DFT results

HSE06+D3 run on Nb₄O₅I₁₀ in C2 finished: computed E_g^dir = 1.45 eV, computed SOC-corrected band gap = 1.34 eV, theoretical density = 5.21 g/cm^3, energy above the convex hull of competing phases = 32 meV atom⁻¹
GGA-PBE run on Tl2Hg3Te4 in C2/c finished: computed E_g^dir = 0.78 eV; vs lab value: optical gap = 0.9 eV (at an unstated temperature)
r2SCAN meta-GGA run on FeSeS in P2₁/c, non-spin-polarized finished: computed E_g^dir = 0.60 eV
GGA-PBE run on Sc₂IrAuSb₂ (scandium iridium gold antimonide) in I-42d finished: computed E_g^dir = 0.36 eV
HSE06 hybrid DFT run on MgH(BH₄) in I2₁2₁2₁ finished: computed E_g^dir = 5.75 eV
HSE06 hybrid DFT run on PbBr₂ (lead bromide) in R-3m finished: computed E_g^dir = 3.40 eV; vs lab value: PbBr2 (Pnma): band gap = 4.23 eV (from exciton spectrum)
r²SCANh run on wurtzite zinc selenide in P6₃mc finished: computed E_g^dir = 2.52 eV, theoretical density = 5.27 g/cm^3, energy above the convex hull of competing phases = -549 meV atom⁻¹; vs lab value: band gap = 2.8 eV (wurtzite, 0 K, direct), density = 5.266 g/cm³ (wurtzite)
r²SCAN0 run on CsPF₆ (cesium hexafluorophosphate) in Pa-3 finished: computed E_g^dir = 11.54 eV, theoretical density = 3.47 g/cm^3, energy above the convex hull of competing phases = -246 meV atom⁻¹
HSE06 hybrid DFT run on PtTe2Br6 in P-1 finished: computed E_g^dir = 2.20 eV
r2SCAN meta-GGA run on K2CoH7 in Cmcm, no spin finished: computed E_g^dir = 3.10 eV
r²SCANh run on Na2SrTiO4 in I-42m finished: computed E_g^dir = 5.81 eV, theoretical density = 3.64 g/cm^3, energy above the convex hull of competing phases = 58 meV atom⁻¹
HSE06 hybrid DFT run on LiLuOS in P4/nmm finished: computed E_g^dir = 3.93 eV
PBE0 run on PbCO₃ (lead carbonate) in R-3c finished: computed E_g^dir = 5.73 eV, theoretical density = 5.91 g/cm^3, energy above the convex hull of competing phases = 16 meV atom⁻¹; vs lab value: PbCO3 (Pnma): band gap = 4.4 eV; PbCO3 (cerussite, Pnma): density = 6.55 g/cm³ (from specific gravity)
HSEsol run on CsAcSiS₄ in P2₁2₁2₁ finished: computed E_g^dir = 4.01 eV, theoretical density = 4.25 g/cm^3, energy above the convex hull of competing phases = -55 meV atom⁻¹
r²SCAN+rVV10 run on Pu(OH)3 in P63 finished: computed E_g^dir = 0.68 eV
HSE06 hybrid DFT run on RbCuCl₄ (rubidium copper chloride) in C2/c finished: computed E_g^dir = 1.90 eV
HSE06 hybrid DFT run on SrZnSbH in Cm finished: computed E_g^dir = 2.19 eV, theoretical density = 5.31 g/cm^3, energy above the convex hull of competing phases = 15 meV atom⁻¹
GGA-PBE run on wurtzite boron nitride finished: computed E_g^dir = 8.24 eV; vs lab value: BN (hexagonal (layered), P63/mmc): smallest direct gap = 6.42 eV (film, 300 K, photocurrent excitation spectroscopy)
HSE06+D3 run on Mg(HSO₄)₂ (magnesium hydrogen sulfate) in P2₁/c finished: computed E_g^dir = 8.19 eV, theoretical density = 2.50 g/cm^3, energy above the convex hull of competing phases = 9 meV atom⁻¹
r²SCAN+D4 run on SOCl₂ (thionyl chloride) in Pnma finished: computed E_g^dir = 3.84 eV
HSE06 hybrid DFT run on Li₃AlP₂ (lithium aluminum phosphide) in I-42d finished: computed E_g^dir = 2.12 eV; vs lab value: Li3AlP2 (orthorhombic, Cmce): band gap = 2.75 eV (approximate value)
r²SCAN+rVV10 run on SrCu₃O₄ (strontium copper oxide) in Cmmm finished: computed E_g^dir = 1.10 eV
r2SCAN meta-GGA run on Ca₂ReTcO₆ (calcium rhenium technetium oxide) in R-3 finished: computed E_g^dir = 1.08 eV
HSE06 hybrid DFT run on KNaCdO₂ (potassium sodium cadmium oxide) in C2/c finished: computed E_g^dir = 2.52 eV